Calculations on ZnHgSSe [P3m1] (-4.5% biaxial strain in the (10-10) plane, other dimensions held) with MACE-MPA-0+D3(BJ) (machine-learned potential) (remark: without LO-TO splitting) yield a highest-frequency Γ mode without LO–TO splitting of 342 cm^-1.
With PBEsol, we obtain for monoclinic CsTaN2O8 [C2/m] (remark: without LO-TO splitting) a highest-frequency Γ mode without LO–TO splitting of 1343 cm^-1.
Experiment gives ZnGeN2 (Pna21) a highest zone-centre phonon of 785.9 cm⁻¹ (single crystal, polarized micro-Raman). With PET-OMAD-S (machine-learned potential), we obtain for rhombohedral ZnGeN2 [R-3m] (remark: without LO-TO splitting) a highest-frequency Γ mode without LO–TO splitting of 882 cm^-1.
With rVV10, we obtain for triclinic C48H20Cl4 [P-1] (remark: without LO-TO splitting) a highest-frequency Γ mode without LO–TO splitting of 3178 cm^-1.
With PBEsol, we obtain for orthorhombic Mn4OsGe [Cmmm] (remark: doubtful; without LO-TO splitting) a highest-frequency Γ mode without LO–TO splitting of 280 cm^-1.
Calculations on tetragonal MgCo2Cd [P4/mmm] with PBEsol (remark: not the ground state; without LO-TO splitting) yield a highest-frequency Γ mode without LO–TO splitting of 326 cm^-1.
With r²SCAN, we obtain for monoclinic Cs4HClBr2 [P2/m] (remark: without LO-TO splitting) a highest-frequency Γ mode without LO–TO splitting of 436 cm^-1.
With PBEsol, we obtain for Ni2PdIn2 [P3m1] (remark: without LO-TO splitting) a highest-frequency Γ mode without LO–TO splitting of 263 cm^-1.
Calculations on hexagonal MoAu7 [P-6m2] with HSE06 (remark: without LO-TO splitting) yield a highest-frequency Γ mode without LO–TO splitting of 178 cm^-1.
With SevenNet-0 (machine-learned potential), we obtain for rhombohedral BaCaSbBr [R-3m] (remark: without LO-TO splitting) a highest-frequency Γ mode without LO–TO splitting of 156 cm^-1.
Calculations on rhombohedral Ta4Ge3P [R-3m] with PET-MAD-S 1.6 (machine-learned potential) (remark: without LO-TO splitting) yield a highest-frequency Γ mode without LO–TO splitting of 415 cm^-1.
With SevenNet-0 (machine-learned potential), we obtain for rhombohedral SmSeF [R-3m] (remark: without LO-TO splitting) a highest-frequency Γ mode without LO–TO splitting of 359 cm^-1.
Calculations on tetragonal Li4UO5 [I4/m] (+1.5% isotropic strain within the (001) plane) with MACE-MPA-0 (machine-learned potential) (remark: without LO-TO splitting) yield a highest-frequency Γ mode without LO–TO splitting of 689 cm^-1.
Calculations on tetragonal BaCdSb2 [P4/nmm] with PBEsol (remark: without LO-TO splitting) yield a highest-frequency Γ mode without LO–TO splitting of 155 cm^-1.
Calculations on monoclinic Fe2Pt3Cu2 [C2/m] with MACE-MPA-0 (machine-learned potential) (remark: without LO-TO splitting) yield a highest-frequency Γ mode without LO–TO splitting of 207 cm^-1.
Calculations on Ta6C [P-31m] with MACE-MPA-0 (machine-learned potential) (remark: without LO-TO splitting) yield a highest-frequency Γ mode without LO–TO splitting of 569 cm^-1.
Calculations on trigonal Co3Ag4Cu5 [P3m1] with EAM (force field) (remark: without LO-TO splitting) yield a highest-frequency Γ mode without LO–TO splitting of 290 cm^-1.
With PBEsol, we obtain for tetragonal Pd10AlGaAs2 [I4/mmm] (remark: without LO-TO splitting) a highest-frequency Γ mode without LO–TO splitting of 277 cm^-1.
Calculations on rhombohedral CaScSeS [R3m] with SevenNet-0 (machine-learned potential) (remark: without LO-TO splitting) yield a highest-frequency Γ mode without LO–TO splitting of 238 cm^-1.
With HSE06, we obtain for rhombohedral BaCa2Zn2MgCd [R3m] (remark: without LO-TO splitting) a highest-frequency Γ mode without LO–TO splitting of 221 cm^-1.
Calculations on monoclinic K2Ge2H4ICl [Pm] with SevenNet-l3i5+D3(BJ) (machine-learned potential) (remark: doubtful: it relaxed to a cell whose proportions differ from the given one's by over 8%; without LO-TO splitting) yield a highest-frequency Γ mode without LO–TO splitting of 1734 cm^-1.
Calculations on tetragonal EuNiPb3 [I4mm] with PET-OMat-S (machine-learned potential) (remark: without LO-TO splitting) yield a highest-frequency Γ mode without LO–TO splitting of 185 cm^-1.
With PET-OMat-S (machine-learned potential), we obtain for In4Al3NAs6 [R3m] (remark: without LO-TO splitting) a highest-frequency Γ mode without LO–TO splitting of 488 cm^-1.
With PET-MAD-S 1.6 (machine-learned potential), we obtain for tetragonal HfRh2Cu [P4/mmm] (remark: without LO-TO splitting) a highest-frequency Γ mode without LO–TO splitting of 221 cm^-1.
With PET-OMat-S (machine-learned potential), we obtain for FeWSe4 [P2/c] (remark: without LO-TO splitting) a highest-frequency Γ mode without LO–TO splitting of 274 cm^-1.
With r²SCAN, we obtain for triclinic Si24H56BiI9N4 [P-1] (remark: without LO-TO splitting) a highest-frequency Γ mode without LO–TO splitting of 3308 cm^-1.
When Se (P3121) is measured, the highest zone-centre phonon is 237 cm⁻¹ (trigonal, A1 Raman). Calculations on Se [P3121] with PBEsol (remark: without LO-TO splitting) yield a highest-frequency Γ mode without LO–TO splitting of 201 cm^-1.
With SevenNet-0+D3(BJ) (machine-learned potential), we obtain for H4GeNI3 [R3] (remark: doubtful: it relaxed to a cell whose proportions differ from the given one's by over 8%; without LO-TO splitting) a highest-frequency Γ mode without LO–TO splitting of 3170 cm^-1.
With PBEsol, we obtain for Ca5Sc3 [Cmmm] (remark: without LO-TO splitting) a highest-frequency Γ mode without LO–TO splitting of 204 cm^-1.
With MACE-MPA-0 (machine-learned potential), we obtain for tetragonal Sr2CaBN3 [P4/mmm] (remark: without LO-TO splitting) a highest-frequency Γ mode without LO–TO splitting of 1688 cm^-1.
With MACE-MPA-0 (machine-learned potential), we obtain for tetragonal Cr2FePtNi2 [P4mm] (remark: without LO-TO splitting) a highest-frequency Γ mode without LO–TO splitting of 260 cm^-1.
With HSE06, we obtain for HfWV2Si4 [Pmm2] (remark: without LO-TO splitting) a highest-frequency Γ mode without LO–TO splitting of 436 cm^-1.